Calculated properties

monoclinic Si6TaTiV (space group P2, monoclinic) | PET-MAD-S 1.6 (machine-learned potential) | volume 13.5 Å³ per atom
monoclinic Al3As2Ga2P3 (space group Cm, monoclinic) | GGA-PBEsol | volume 21.3 Å³ per atom
Al5GaN4As2 (space group P31m) | PET-OMat-S (machine-learned potential) | volume 14.4 Å³ per atom
orthorhombic chromium(III) tantalate (space group Cmmm, orthorhombic) | PET-OMat-S (machine-learned potential) | volume 11.3 Å³ per atom
CdZn2S2Se (space group Imm2) | Stillinger-Weber (force field) | volume 22.3 Å³ per atom
monoclinic Cd3Ga2GeO8 (space group Cm, monoclinic) | GGA-PBE | volume 12.7 Å³ per atom
triclinic GeO8Si2Sn (space group P1, triclinic) | rSCAN | volume 16.7 Å³ per atom
trigonal Co2PtSi6 (space group P-3m1, trigonal) | PET-OMat-S (machine-learned potential) | volume 13.9 Å³ per atom
orthorhombic Al12AsP10Sb (space group Amm2, orthorhombic) | GFN1-xTB (tight binding) | volume 21.7 Å³ per atom
rhombohedral CoPd (space group R-3m, rhombohedral) | EAM (force field) | volume 13.2 Å³ per atom
tetragonal GeHfO8TiZr (space group I-4, tetragonal) | BLYP | volume 11.2 Å³ per atom
galena (lead monosulfide) (space group Fm-3m, cubic) | LDA | volume 24.5 Å³ per atom [measured: volume = 26.15 Å³/atom (diffraction)]
monoclinic AlGaInO6Sc (space group Cm, monoclinic) | GGA-PBE | volume 12.3 Å³ per atom
orthorhombic plumbous chloride | GGA-PBEsol | volume 25.5 Å³ per atom [measured: volume = 25.91 Å³/atom (diffraction)]
monoclinic Sb2SeTe2 (space group Pm, monoclinic) | PBE+D3(BJ) | volume 29.8 Å³ per atom [measured: Sb2SeTe2 (R-3m): volume = 30.32 Å³/atom (302 K, diffraction)]
orthorhombic AlAs2In2Sb (space group Imm2, orthorhombic) | SevenNet-0 (machine-learned potential) | volume 29.6 Å³ per atom